Computed values

According to AM05, HfGeSi₂O₈ (Imm2, orthorhombic) (+2% (001) biaxial strain) has a directionally averaged hole effective mass (harmonic mean) of 1.673 m_e. At the GFN1-xTB (tight binding) level, W₂MoZrS₈ (P6̄m2, hexagonal) (remark: doubtful: it relaxed to a cell whose proportions differ from the given one's by over 8%) shows an atomic volume of 18.2 Å³/atom. According to PBE, a 2D form of Ge₂BiSb₃Te₈ (biaxially strained in plane by +0.75%) has a strain energy of 0.744 meV per atom and an average in-plane stress σ_2D (+ tensile, − compressive) of 0.753 N/m. According to PBEsol, Ru₅Pt₃ (P6̄m2, hexagonal) (+1% (0001) biaxial strain) has an atomic volume of 14.2 Å³/atom. According to r²SCAN, K₂TaNbO₆ (Pmm2, orthorhombic) has a ΔH_f of -2.89 eV/atom. At the rigid-ion Morse (force field) level, GeSi₃O₈ (P3, trigonal) shows an atomic volume of 17.6 Å³/atom. At the HSE06 level, a 2D form of In₂SeS (biaxially strained in plane by -1.2%) shows a computed energy gap of 2.88 eV. At the PBE level, Ge₃Bi₂Se₃Te₃ (C2/m, monoclinic) shows a density of 6.422 g/cm3, a ⟨d_NN⟩ of 2.869 Å, a cell parameter a of 13.09 Å, a lattice parameter b of 6.070 Å, a c-axis lattice parameter of 8.534 Å and an angle β between the conventional lattice vectors a and c of 106.8 °. At the PBEsol level, Ag₃SBr (R3, rhombohedral) shows a computed energy gap of 0.60 eV. In the lab, Ag3SBr (cubic anti-perovskite, Pm-3m) shows a band gap of 0.97 eV (film, photothermal deflection spectroscopy). According to PBE+U, Cu₃MnRhO₅ (P2/m, monoclinic) has a total magnetic moment per atom of 0.30 μ_B/atom. According to PBEsol+D3(BJ), Al₄Se₃S (P3m1, trigonal) has a directionally averaged hole effective mass (harmonic mean) of 0.447 m_e. According to r2SCAN+rVV10, L11 NiCu has an atomic volume of 10.7 Å³/atom. At the revTPSS level, WMoSe₆ (P4/mmm, tetragonal) (remark: doubtful: it includes the strain energy of another functional's geometry) shows a ΔH_f of 0.24 eV/atom. At the PET-MAD-S 1.6+D3(BJ) (machine-learned potential) level, ZrSnS₂Se₂ (P3m1, trigonal) (under uniaxial strain of +1% in the [11̄00] direction) shows a strain energy of 0.849 meV per atom and a σ (uniaxial, tension positive) of 1.105 GPa. At the MACE-MPA-0 (machine-learned potential) level, Zn₂SeTe (P3m1, trigonal) (at 8 gigapascals) (remark: without LO-TO splitting) shows a highest-frequency Γ mode without LO–TO splitting of 245 cm⁻¹. At the rigid-ion Morse (force field) level, SrZrO₃ (P4mm, tetragonal) (remark: doubtful) shows an atomic volume of 14.4 Å³/atom. In the lab, SrZrO3 (Pnma) shows a volume of 13.79 Å³/atom (diffraction).